{"formula": "Hf3GeSi2N8", "sg": "Pm", "xc": "HSE06@PBE", "theoretical band gap [eV]": 3.30}
{"formula": "SnVS2Se2", "case": "nanosheet", "xc": "LDA", "theoretical band gap [eV]": 0.00}
{"formula": "GaIn3Te2Se2", "sg": "F222", "case": "under an applied pressure of 3 GPa", "xc": "r2SCAN", "theoretical band gap [eV]": 0.00}
{"formula": "tungsten dinitride (WN2)", "sg": "P6_3/mmc", "xc": "PBE", "theoretical band gap [eV]": 1.22}
{"formula": "Sn3SiO8", "sg": "P2/m", "case": "under an applied pressure of 10 GPa", "xc": "LDA", "theoretical band gap [eV]": 1.64}
{"formula": "iron zinc oxide (FeZnO2)", "sg": "P-6m2", "xc": "vdW-DF-cx", "remark": "not the ground state", "theoretical band gap [eV]": 0.00}
{"formula": "β-trisilicon tetranitride", "case": "biaxially strained by +1% in the (11-20) plane", "xc": "LDA", "theoretical band gap [eV]": 3.86, "experiment": "unstrained Si3N4 (amorphous): band gap = 5.0 eV (298 K)"}
{"formula": "open-framework elemental silicon (Si24)", "sg": "Cmcm", "case": "under an applied pressure of 6 GPa", "xc": "HSE06@PBE", "remark": "doubtful: the step to a band edge, which was taken from another method's bands, may not hold here", "theoretical band gap [eV]": 0.97, "experiment": "Si (Cmcm) at ambient pressure: band gap = 1.29 eV (powder, optical absorption edge)"}
{"formula": "ReVS2Te2", "sg": "P-6m2", "xc": "TPSS", "theoretical band gap [eV]": 0.00}
{"formula": "tin tungsten oxide (SnWO5)", "sg": "Pmn2_1", "xc": "HSE06@PBE", "theoretical band gap [eV]": 2.53}
{"formula": "SnGeSi2O8", "sg": "C2", "case": "biaxially strained by -3% in the (001) plane", "xc": "LDA", "theoretical band gap [eV]": 3.15}
{"formula": "magnesium scandium gallium oxide (MgScGaO4)", "sg": "R3m", "case": "biaxially strained by +3% in the (0001) plane", "xc": "HSE06", "theoretical band gap [eV]": 4.72}